Calculated properties

- iron germanide Fe₁₃Ge₃ (Pm3̄m): DFT (r2SCAN) theoretical density 8.14 g/cc, E_compound − E_competing phases 31 meV atom⁻¹, cohesive energy 4.55 eV/atom, density of states at the Fermi level 0.65 per eV per atom
- Y4PdZn (F-43m), (221) surface: DFT (r2SCAN) surface formation energy 1.19 J/m^2
- manganese beryllium boride Mn₂BeB₂ (Cmmm), (111) slab: DFT (r2SCAN) electron work function 5.03 eV
- ThOTe (thorium oxytelluride) (P4/nmm): HSEsol E_f -2.87 eV/atom
- AgCu2AsS4 (Pmn21), (110) surface: DFT (r2SCAN) surface formation energy 0.23 J/m^2
- InPS₄ (I4̄): HSEsol calculated smallest direct band-gap energy E_g,dir 3.63 eV, calculated E_g (with SOC) 3.50 eV, theoretical density 3.17 g/cc, E_compound − E_competing phases -9 meV atom⁻¹ [expt.: band gap 3.44 eV, density 3.16 g/cm³ (tetragonal)]
- wurtzite-stannite CZTS, temperature: 300, bands: hse06, doping: 19: Boltzmann transport at a constant relaxation time (r2SCAN's bands fitted to HSE06's, with spin-orbit coupling) S (p = 10¹⁹ cm⁻³, T = 300 K, constant τ) 306 uV/K, m*_cond (10¹⁹ holes/cm³, 300 K) 0.89 m_e, p-type complexity factor N_v*K* at 300 K and p = 10¹⁹ cm⁻³ 1.3, p-type power factor maximised over carrier concentration at 300 K for a 10 fs scattering time 7.4 μW/(cm K²), peak thermoelectric power factor (PF) for holes along the most favourable axis at 300 K with a constant relaxation time of 10 fs 10.4 μW/(cm K²), thermoelectric power factor (PF) anisotropy ratio, best/worst axis, with hole doping optimised for the best axis (T = 300 K) 1.4
- alpha-Al2O3 (R-3c): hybrid DFT (HSE06) calculated smallest direct band-gap energy E_g,dir 8.14 eV [expt.: band gap 8.8 eV (α (sapphire))]
- NbI2Br2 (Immm): AMSET without the carriers' screening of phonons (r2SCAN's bands fitted to HSE06's, with spin-orbit coupling) Fröhlich scattering fraction for holes in the impurity-free crystal at 900 K 91 %, best-to-worst-axis S²σ ratio at 900 K from AMSET, at the hole concentration that maximises the best-axis S²σ 2.0, AMSET best-axis power factor S²σ at optimal hole doping at 900 K 10.7 μW/(cm K²), electrical conductivity σ computed with AMSET for 10¹⁹ cm⁻³ hole doping at 900 K 1 S/cm, μ_h (p = 10¹⁹ cm⁻³, 900 K, AMSET) 1 cm²/(V s)
- BiMoO4 (Pna21): DFT (r2SCAN) (remark: the magnetic order is undecided) total magnetic moment per atom 0.15 Bohr magnetons per atom
- scandium aluminum oxide Sc₃AlO₆ (Cmc2₁), temperature: 300: DFT-PBEsol phonon thermal conductivity κ_ph in the best heat-conducting direction at 300 K (Boltzmann transport, PBEsol functional) 5.61 W/(m K), directionally averaged isotopically pure lattice thermal conductivity κ_lat at 300 K from the Boltzmann transport equation with the PBEsol functional 4.57 W/(m K), τ_4ph⁻¹/τ_tot⁻¹ of heat-carrying modes (300 K, BTE, PBEsol) 8.9 %, MFP above which phonons contribute half of κ_L at 300 K from the Boltzmann transport equation with PBEsol 18.0 nm, κ_L along a at 300 K (PBEsol, phonon BTE) 4.65 W/(m K), BTE-calculated LTC parallel to the b axis at 300 K using the PBEsol functional 3.44 W/(m K)
- ZrOTe (P4/nmm): r2SCAN+rVV10 E_f -2.41 eV/atom